EuAgSeF [P4/nmm] by LDA+U → theoretical band-gap energy 0.5 eV [experiment: band gap 2.11 eV (powder, diffuse reflectance spectroscopy)]
SrSi2-type BaSi2 by evGW0@r2SCAN (remark: doubtful) → theoretical direct band gap 0.319 eV [experiment: BaSi2 (Pnma): smallest direct gap 1.39 eV (film, 500 nm, 295 K, direct absorption edge from photocurrent spectrum)]
ZnReO3 [R-3] by PBEsol → arithmetic mean of the Voigt and Reuss shear moduli 63.76 GPa, E_VRH 173.7 GPa, elastic stiffness coefficient c11 317.9 GPa, elastic stiffness coefficient c12 152.4 GPa, elastic stiffness coefficient c13 149.2 GPa
KRbPdH2 [Cmcm] by r2SCAN+D3(BJ) → ε(0) 9
Ti4C3 [C2/m] by HSE06 → atomic volume 11 A^3/atom
Sr2ZnO2Cl2 [I4/mmm] by PBEsol → atomic volume 18 A^3/atom
NaCaP [P-62m] by PBEsol → elastic Debye temperature θD 440.7 K
Hf2ThO3I6 [Cm] by LDA → reciprocal of the direction-averaged inverse hole effective mass 0.359 m0, enthalpy of mixing ΔH_mix from the R3m end members ThOI2 and HfOI2 19.43 meV/atom